Simulation summary

Compound, Symmetry, System, Functional, Remark, Result, experimental value
TiReGe, P-62m, [11-20] axis strained uniaxially by +1%, PBE, -, "energy relative to the unstrained cell 1.150 meV/atom; uniaxial stress, positive in tension 2.444 GPa", -
ZrO2, P42/nmc, -, HSE06, -, computed band gap 5.75 eV, band gap = 5.8 eV (tetragonal)
CuAu-ordered AlGaN2, -, "+2% (001) biaxial strain, out-of-plane dimension fixed", r2SCAN+D3(BJ), -, "energy relative to the unstrained cell 11.98 meV/atom; mean in-plane stress, positive in tension 8.539 GPa", -
BaPbNb2O6, I4/mmm, -, SevenNet-0 (machine-learned potential), -, volume 14.1 Å³/atom, -
GaAlAsBi, R3m, -, PBE, -, lattice constant a 4.314 Å; lattice constant c 21.19 Å; density 5.552 g/cm³; mean distance to the nearest neighbour 2.568 Å; shortest distance from Al to its first shell of neighbours 2.484 Å; longest distance from Al to its first shell of neighbours 2.706 Å, -
CaSn2ZnO4, I4mm, -2% biaxial strain in the (001) plane, PBE+D3(BJ), doubtful, energy relative to the unstrained cell 5.977 meV/atom, -
Fe2CoPt3Ni2, Cmmm, -, WC, -, net magnetic moment 1.26 μB/atom, -
SrCaBi, I4/mmm, -, PBE, -, shear modulus (Hill average) 18.80 GPa; Young's modulus (Hill average) 45.35 GPa; elastic constant C11 44.83 GPa; elastic constant C12 8.60 GPa; elastic constant C13 14.49 GPa; elastic constant C33 75.98 GPa, -
MgCdZn2O4, P3m1, -, PBEsol, -, computed band gap 0.42 eV, -
w-boron nitride, P6_3mc, [1-100] axis strained uniaxially by +2.4%, GLLB-SC, -, computed smallest direct gap 10.35 eV, "BN (hexagonal (layered), P63/mmc): smallest direct gap = 6.42 eV (film, 300 K, photocurrent excitation spectroscopy)"
Sc4InN5, Immm, -, PBE0, -, computed smallest direct gap 2.590 eV, -
Li2MgPb, Fm-3m, -, MS2, -, formation energy -0.27 eV/atom, -
NdGaGe, P-6m2, -, PBEsol, not the ground state, density of states within about 0.2 eV of the Fermi level 5.413 states/eV per atom; mean Fermi velocity 0.528 10⁵ m/s; spin polarisation near the Fermi level 92.68 %; largest spin moment on one atom 3.757 μB, -
Cu2GaInO4, P-3m1, -, MACE-MPA-0 (machine-learned potential), -, shear modulus (Hill average) 43.82 GPa; Young's modulus (Hill average) 118.1 GPa; elastic constant C11 176.9 GPa; elastic constant C12 83.62 GPa; elastic constant C13 87.25 GPa; elastic constant C33 336.9 GPa, -
ZrHf3Si4, Pmm2, -, LDA, doubtful, density of states within about 0.2 eV of the Fermi level 0.465 states/eV per atom, -
PbAs2Sb2O9, I4/mmm, under an applied pressure of 10 GPa, PBE, -, density 7.349 g/cm³; mean distance to the nearest neighbour 2.017 Å; shortest distance from O to its first shell of neighbours 1.886 Å; longest distance from O to its first shell of neighbours 2.067 Å; change in volume -21.96 %, -
Cs2WBr3I3, R3m, -, PBEsol, -, volume 36.7 Å³/atom, -
CrTi4NbN6, P-3m1, -, PET-OMat-S (machine-learned potential), -, volume 9.7 Å³/atom, -
Sn3S4Se2, Cm, (001)-plane biaxial strain: -0.75%, r2SCAN+D3(BJ), -, computed smallest direct gap 1.374 eV, -
PbAs2S4, Pnma, -, PBE, -, lattice constant a 9.467 Å; lattice constant b 3.758 Å; lattice constant c 18.53 Å; density 4.889 g/cm³; mean distance to the nearest neighbour 2.426 Å, "a = 7.89, b = 4.19, c = 19.62 Å (diffraction, on the paper's own axes); PbAs2S4 (sartorite, P21/c): density = 5.1 g/cm³ (directly measured, natural mineral)"
SnS2, -, sheet, PBE, -, ionization energy 6.82 eV, -
γ-gallium selenide, -, (0001)-plane biaxial strain: +3%, vdW-DF-cx, doubtful: the gap is so narrow that the bands may be crossed or inverted, computed band gap 0.11 eV, unstrained GaSe (R3m): band gap = 2.0 eV
LiInSn2O6, R3, -, SevenNet-0 (machine-learned potential), -, volume 12.4 Å³/atom, -
Pb2SSe, P4/mmm, +1.2% biaxial strain in the (001) plane, PBEsol, -, volume 27.6 Å³/atom, -
beta′-NbRu, -, -, LDA, -, density of states within about 0.2 eV of the Fermi level 1.138 states/eV per atom; mean Fermi velocity 4.786 10⁵ m/s, -
GeSiO4, F-43m, -, PBE, -, formation energy -2.04 eV/atom, -
Cs3Cu8Se6, C2/m, (001)-plane biaxial strain: +1%, vdW-DF-cx, doubtful, density of states within about 0.4 eV of the Fermi level 0.240 states/eV per atom, -
Ruddlesden–Popper Sr3Co2O5Cl2, -, [110] axis strained uniaxially by -0.75%, PBE+D3(BJ), -, lattice constant a 3.824 Å; lattice constant c 24.21 Å; density 4.986 g/cm³; mean distance to the nearest neighbour 2.241 Å; shortest distance from Co to its first shell of neighbours 1.842 Å; longest distance from Co to its first shell of neighbours 1.929 Å, "unstrained Sr3Co2O5Cl2 (I4/mmm): a = 3.891, c = 23.875 Å (diffraction)"
HgCd3S3Se, P3m1, -, PBE, -, shear modulus (Hill average) 15.90 GPa; Young's modulus (Hill average) 43.15 GPa; elastic constant C11 72.85 GPa; elastic constant C12 42.78 GPa; elastic constant C13 35.01 GPa; elastic constant C33 82.40 GPa, -
Sn2SSe, -, nanosheet, HSE06@PBE, -, electron affinity 3.19 eV, -
SnSSe, Cc, -1.6% uniaxial strain along [010], GLLB-SC, doubtful, hole mass (harmonic mean over directions) 0.657 m_e, -
RuNi3GeSi3, Pm, -, PBE, doubtful: it includes the strain energy of another functional's geometry, formation energy -0.45 eV/atom, -